thortveitite (scandium disilicate) in No. 12, biaxially strained by +1.2% in the (001) plane by rigid-ion Morse (force field) => V/N 11.8 Å^3/atom [observed: unstrained Sc2Si2O7 (C2/m): volume = 11.47 Å³/atom (diffraction)]
CdHg2Cu2Te5 in R3m by r²SCAN+SOC => DOS within ~0.2 eV of EF 0.484 states/eV per atom
Re4S5Se3 in P3m1 by rVV10 (remark: without LO-TO splitting) => highest optical phonon frequency at Γ 346 1/cm
LuPd2Ag in No. 123, keeping the ScPd2Ag lattice by DFT-PBEsol => DOS within ~0.2 eV of EF 0.398 states/eV per atom, mean magnitude of the group velocity on the Fermi surface 2.597 10⁵ m/s
Co3Zn in No. 123 by hybrid DFT (HSE06) => magnetic moment per atom 1.38 μB per atom
BaSrLi in No. 107 by DFT-PBEsol => heat of formation 0.03 eV per atom
As2Se3 in C2/m, -1.5% uniaxial strain along [100] by r²SCAN+D3(BJ) => calculated bandgap energy 0.72 eV [observed: unstrained As2Se3 (amorphous): optical gap = 1.8 eV (approximate)]
RbBeSb in P-6m2 by PBEsol on HSE06 bands + spin-orbit coupling => mean mobility of electrons over crystal directions at 300 K 83.33 cm2/V·s, basal-plane electron mobility at 300 K 100.0 cm2/V·s, electron mobility μe in the c direction at 300 K 49.96 cm2/V·s, p-type carrier mobility at 300 K (orientational average) 97.57 cm2/V·s, basal-plane hole mobility at 300 K 142.9 cm2/V·s, μh along c at 300 K 6.864 cm2/V·s